formula	space group	theory	bulk modulus K [GPa]	observed
NaLiZnSnS<sub>4</sub>	I-4	r2SCAN+rVV10	45	-
Ca<sub>3</sub>N<sub>2</sub>	C2/m	DFT-r2SCAN	59	-
AlF3	P4/nmm	DFT-r2SCAN	118	AlF3 (R-3c): bulk modulus 53.06 GPa (powder, 295 K, diamond-anvil X-ray diffraction)
Ca<sub>3</sub>GeSe<sub>2</sub>S<sub>2</sub>	R-3m	r2SCAN+rVV10	61	-
K8Sc9Zr18O18N18	Cm	DFT-r2SCAN	149	-
Co<sub>5</sub>Sn<sub>11</sub>Ru<sub>3</sub>Te<sub>13</sub>	P-1	DFT-r2SCAN	81	-
Cu<sub>2</sub>GeO<sub>3</sub>	Pma2	DFT-r2SCAN	55	-
CaTh<sub>4</sub>(AsO<sub>4</sub>)<sub>6</sub>	C2	DFT-r2SCAN	119	-
Ti7N8	Cmmm	DFT-r2SCAN	265	-
Ca<sub>4</sub>Fe<sub>14</sub>O<sub>25</sub>	C2	r2SCAN+U	157	-
ZrAsP	Pnma	DFT-r2SCAN	124	-
Ta<sub>7</sub>V<sub>12</sub>WS<sub>38</sub>	P3	DFT-r2SCAN	41	-